First-principles data

When SrSnO2 (P21/m) is calculated with HSE06@PBE, the calculated smallest direct gap is 2.794 eV.
We ran DFT-PBEsol on the (001) surface of β-MoB (Cmcm) (9.2 Å film) and found that its average nearest-neighbor distance ⟨dNN⟩ is 2.035 Å, its slab thickness between the outermost nuclei is 7.606 Å and its shortest interatomic contact is 1.788 Å.
We ran DFT-PBEsol on the ordered Cd0.4Zn0.6S (11-20) surface (No. 160) (slab thickness = 5.9 Å) and found that its CBM depth below vacuum is 3.8 eV.
When PdRb2C2 (No. 164) is calculated with DFT-PBE, the calculated electronic band gap is 1.5 eV. Experiment gives PdRb2C2 (P-3m1) an optical gap of 2.77 eV (at the absorption edge's inflection point, at an unstated temperature, by diffuse reflectance, on a powder).
We ran HSE06@PBE on the α-GaF3 (10-10) surface (slab thickness = 5.7 Å) and found that its CBM depth below vacuum is 5.6 eV.
When B2 AlCo (No. 221) is calculated with DFT-r2SCAN, the mean density of states in a window of roughly ±0.4 eV centred on EF is 0.366 states/eV per atom, the G_VRH is 140.0 GPa, the VRH-averaged elastic modulus E is 340.2 GPa, the elastic stiffness c11 is 345.1 GPa, the elastic stiffness c12 is 125.6 GPa and the elastic stiffness c44 is 164.8 GPa. In the lab, AlCo (Pm-3m) shows a Young's modulus of 294 GPa (B2).
When a neutral Cd vacancy (6-fold site) in Mn3Cd2O8 (No. 186) (26 atoms/cell) is calculated with DFT-PBE, the average outward displacement of the defect's nearest neighbors is 0.098 Å and the largest host-atom relaxation distance is 0.139 Å.
When ordered Mg0.5Zn0.5Sn0.5Si0.5O3 (No. 146) is calculated with MACE-MPA-0 (machine-learned potential), the bulk modulus B is 103 GPa.
We ran DFT-PBEsol on In substituting for Zn in CdZnSeTe (R3m) (1 in 7) (remark: doubtful) and found that its substitution energy E_sub is 0.9 eV.
We ran rSCAN on a neutral Ni-on-Si antisite in NiSi2 (Fm-3m) (24-atom cell, Ni-rich) (remark: doubtful: it includes the strain energy of another functional's geometry) and found that its defect formation enthalpy ΔHf is -0.9 eV.
We ran DFT-PBE on the (010) surface of Rh2Cu3Al5 (Cm) (6.1 Å film) and found that its work function is 4.5 eV.
We ran HSE06@PBE on Lu2CdS4 (I41/amd) and found that its calculated width of the largest electronic gap close to EF is 2.133 eV and its calculated energy gap between occupied and unoccupied states is 2.133 eV. In the lab, Lu2CdS4 (Fd-3m) shows a band gap of 2.5 eV (powder, 300 K, optical).
When a neutral O vacancy (next to 1 Mg and 3 Zn) in ordered Mg0.5Zn0.5O (No. 156) (32-atom cell, chemical potentials of the pure elements) is calculated with DFT-PBE, the defect formation enthalpy ΔHf is 4.3 eV.
When BiPb4Hf4Sr4As (No. 1) is calculated with DFT-PBE, the volumetric mass density is 8.713 g/cm³, the average nearest-neighbor distance ⟨dNN⟩ is 2.938 Å, the unit cell dimension a is 6.522 Å, the b lattice parameter is 8.590 Å, the lattice parameter c is 8.770 Å and the mean nearest-neighbour (NN) distance of bismuth for a coordination number of 6 is 3.217 Å.
We ran DFT (LDA) on the BiNaSe2 (001) surface (No. 227) (slab thickness = 6.0 Å) and found that its VBM depth below vacuum is 5.2 eV.
When the CoLiPO4 (100) surface (No. 82) (slab thickness = 11.9 Å) is calculated with PET-OMat-S (machine-learned potential), the surface energy is 0.6 J/m2.
We ran DFT (LDA) on the (11-20) surface of VSiC2 (R3m) (4.6 Å film) and found that its calculated electronic band gap is 0.0 eV.
We ran r2SCAN+rVV10 on Te-site Br in Sb2Se2Te (No. 160) (+2% biaxial strain in the (0001) plane, 1/7 doping) (remark: doubtful: it includes the strain energy of another functional's geometry) and found that its substitution energy E_sub is -0.3 eV.
When the Ti3Pb (0001) surface (No. 194) (slab thickness = 4.7 Å) is calculated with DFT (LDA), the mean density of states in a window of roughly ±0.2 eV centred on EF is 1.921 states/eV per atom.
When the ordered Cd0.5Zn0.5Te (010) surface (No. 8) (slab thickness = 11.1 Å) is calculated with HSE06@PBE, the VBM depth below vacuum is 5.7 eV.
When the CoIr (001) surface (No. 12) (slab thickness = 17.3 Å) is calculated with DFT-PBEsol (remark: doubtful), the net magnetic moment μ is 0.6 μB/atom.
When a (10-10) thin film of Zn3Cd2MgO6 (approximately 10 Å in thickness, {11-20}-oriented in the parent hexagonal frame, mercury in place of the outermost cadmium) is calculated with HSE06@PBE, the calculated smallest direct gap is 2.598 eV.
When the CuAu-type InMg (110) surface (slab thickness = 11.6 Å) is calculated with DFT-PBE, the surface energy is 0.5 J/m2.
When the delta′-Ti2N (001) surface (slab thickness = 8.8 Å) is calculated with DFT-PBEsol, the work function is 3.6 eV.